Simulation summary

Ni4Mo4O17(O2) (P1)
functional: r2SCAN+U
atomic volume: 15.1 Å3/atom

rhombohedral NbBa$_{3}$NaO$_{6}$ (R-3c)
functional: r²SCAN
atomic volume: 16.6 Å3/atom

rhombohedral ZrTl$_{3}$Sb$_{3}$S$_{8}$ (R-3m)
functional: r2SCAN+rVV10
atomic volume: 26.3 Å3/atom

triclinic BaSc$_{2}$Se$_{4}$O$_{12}$ (P-1)
functional: r²SCAN
atomic volume: 15.9 Å3/atom

monoclinic Ru$_{2}$TiSr$_{6}$O$_{12}$ (C2/m)
functional: r²SCAN
atomic volume: 13.7 Å3/atom

Zn2GeSiAs4 (I-42m)
functional: r²SCAN
atomic volume: 22.0 Å3/atom

rhombohedral bismuth sulfide (Bi$_{2}$S$_{3}$) (R-3m)
functional: r2SCAN+rVV10
atomic volume: 26.2 Å3/atom
measured: Bi2S3 (Pnma): volume 25.11 Å³/atom (diffraction)

orthorhombic SnZrO$_{4}$ (Cmmm)
functional: r²SCAN
atomic volume: 12.5 Å3/atom